formula; space group; system; theory; remark; result; measured
BaTiP2S8; P-3; -; WC; -; hole mass (harmonic mean over directions) 0.976 m_e; -
BeHg2S3; Imm2, #44; -; r²SCAN; -; calculated band gap 0.90 eV; -
CdGa2SiAs4; I-42m, #121; -; PBE0-1/3; -; calculated band gap 2.37 eV; -
Pd4Pt2Ge3; Amm2, #38; -; GGA-PBEsol; -; "density of states within about 0.4 eV of the Fermi level 0.229 states/eV per atom; shear modulus (Hill average) 49.21 GPa; Young's modulus (Hill average) 136.0 GPa; highest zone-centre vibration of the computed cell 247.5 cm⁻¹; Poisson's ratio (Hill average) 0.382; longitudinal speed of sound in a polycrystal 4.497 km/s"; -
CoPdNi2In; P3m1, #156; -; PET-OMat-S (machine-learned potential); -; lowest optical phonon at the zone centre (negative if imaginary) 92.01 cm⁻¹; -
WPd3; I4/mmm, #139; -; r²SCAN; -; "density 14.14 g/cm³; mean distance to the nearest neighbour 2.721 Å; lattice constant a 3.848 Å; lattice constant c 7.980 Å; mean distance from the W site to its 12 nearest neighbours 2.755 Å"; -
gallium germanium telluride (GaGeTe); C2/m, #12; -; BEEF-vdW; doubtful: differences from other cells or methods may come from unequal k-meshes, smearings or other settings; lowest optical phonon at the zone centre (negative if imaginary) 36.52 cm⁻¹; -
Al2NP; Pmn21; +3% biaxial strain in the (001) plane; r²SCAN; -; "longest distance from Al to its first shell of neighbours 2.063 Å; strain normal to the (001) plane -1.703 %"; -
Sc3In2GaN6; P3m1; +2.25% shear strain between [1-100] and [0001]; vdW-DF-C09; -; calculated band gap 1.31 eV; -
antiperovskite Mg3NBi; -; -; r²SCAN; without LO-TO splitting; top optical phonon 424 cm-1; -
KLiTlSb; R3m, #160; -; r²SCAN; -; calculated band gap 0.52 eV; -
CdCoS2; P-4m2, #115; -; r2SCAN+rVV10; not the ground state; "hole mass (harmonic mean over directions) 1.019 m_e; largest spin moment on one atom 2.548 μB"; -
Na3SH; Pm-3m, #221; -; r²SCAN; -; energy of formation -0.83 eV/atom; -
CaSb2SnO6; R3, #146; +0.75% shear deformation between [1-100] and [0001]; GGA-PBEsol; -; "mean distance to the nearest neighbour 2.054 Å; shortest distance from O to its first shell of neighbours 2.021 Å; longest distance from O to its first shell of neighbours 2.211 Å"; -
In2Te; Cmcm, #63; -; optB86b-vdW; doubtful: it includes the strain energy of another functional's geometry; energy of formation -0.18 eV/atom; In2Te (phase not stated): formation enthalpy -19 kcal/mol (298 K)
TiZrZn2; Fm-3m, #225; -; GGA-PBEsol; -; "density of states within about 0.2 eV of the Fermi level 0.346 states/eV per atom; shear modulus (Hill average) 50.46 GPa; Young's modulus (Hill average) 133.0 GPa; elastic constant C11 150.4 GPa; elastic constant C12 107.9 GPa; elastic constant C44 88.86 GPa"; -
L21 TiRu2Ga; -; -; GGA-PBEsol; without LO-TO splitting; top optical phonon 224 cm-1; -
LaSc3S4; Pm-3m, #221; -; SevenNet-0 (machine-learned potential); -; energy of formation -1.85 eV/atom; -
Cd5S2Se3; R-3m, #166; -; HSE; -; calculated band gap 0.50 eV; -
Cu2Al2SeS3; C2, #5; uniaxial [010] strain of +1%; SOGGA; -; "energy relative to the unstrained cell 0.317 meV/atom; uniaxial stress, positive in tension 0.583 GPa"; -
Mg4ZnO5; I4/m; +1.5% biaxial strain in the (100) plane; DD-PBE0; -; calculated smallest direct gap 6.519 eV; -
Ga3AlPAs3; Pmm2, #25; (001) in-plane biaxial strain of -1.5%; GFN1-xTB (tight binding); -; "energy relative to the unstrained cell 2.901 meV/atom; mean in-plane stress, positive in tension -1.401 GPa"; -
Mn2BiS; C2/m, #12; -; r²SCAN; -; "density of states within about 0.4 eV of the Fermi level 0.322 states/eV per atom; spin polarisation near the Fermi level -11.44 %; largest spin moment on one atom 4.362 μB"; -
Hf3Pd; P4/mmm; -; HSE12; -; volume 20.3 Å³/atom; -
Sr2CaMoO6; C2/m; -; HSE; -; mean distance from the Sr site to its 12 nearest neighbours 2.923 Å; -
chalcopyrite cadmium germanium diarsenide; -; uniaxial [110] strain of -1.5%; r²SCAN; -; volume 25.1 Å³/atom; -
Ta2NbAsP2; Amm2, #38; -; GGA-PBEsol; -; bulk modulus 201 GPa; -
SrAg5; P6/mmm, #191; (11-20) in-plane biaxial strain of +1.5%; GGA-PBEsol; -; volume 21.2 Å³/atom; unstrained SrAg5 (P6/mmm): volume 21.47 Å³/atom (diffraction)
CdPbF6; R-3, #148; (0001) in-plane biaxial strain of +3%; OFR2; -; volume 15.6 Å³/atom; -
zirconium(IV) silicate (ZrSiO4); I-4m2, #119; -; DD-RSH-CAM; -; calculated smallest direct gap 6.499 eV; -
dolomite-type SrMgC2O6; -; (0001) in-plane biaxial strain of -1%; r²SCAN; -; volume 11.4 Å³/atom; -
SrSnPbTe3; Imm2; on the lattice of CaSnPbTe3; r²SCAN; doubtful; "mean electronic relative permittivity 16.53; long-wavelength refractive index (mean over directions) 4.066"; -